Calculated properties

[r2SCAN meta-GGA] Tl2S3 (C2/c): density = 6.43 g/cm³, energy above competing phases = 97 meV/atom, cohesive energy = 2.77 eV/atom
[an optimally tuned hybrid with spin-orbit coupling] Ag2PbGeS4 (Ama2): computed band gap = 1.98 eV; vs expt.: band gap = 1.82 eV (absorption onset)
[r2SCAN meta-GGA] YNi3ZnAl (P-62m): volume = 14.6 Å³/atom
[r2SCAN meta-GGA] NaSrHfSbO6 (F-43m): volume = 13.0 Å³/atom
[HSE06+D3] chalcopyrite CuBSe2 (I-42d): formation energy = -0.24 eV/atom
[HSE06 hybrid DFT] In5As3Se3 (Pmm2): computed least direct gap = 0.87 eV
[HSE06 hybrid DFT] In3AsP2 (Cc): computed least direct gap = 1.00 eV, computed band gap with spin-orbit coupling = 0.94 eV
[HSE06 hybrid DFT] Y2PbO (I-42d): computed band gap = 0.21 eV
[DFT-LDA] B2 ZrPd: net magnetic moment = 0.00 μB/atom
[r2SCAN meta-GGA] (10-12)-oriented Cs6K3AlSb4 surface (P63/mmc) (remark: on (10−12), C next to Cs, H to Sb): energy of CH4's fragments side by side in r2SCAN = 0.76 eV
[a fit to the RPA's screening (on r²SCAN's bands)] Cs2Sn2O3 (I213): inverse range of the screening = 1.18 Å⁻¹
[r²SCAN+rVV10] Ca3CdSe4 (P-43m): formation energy = -1.65 eV/atom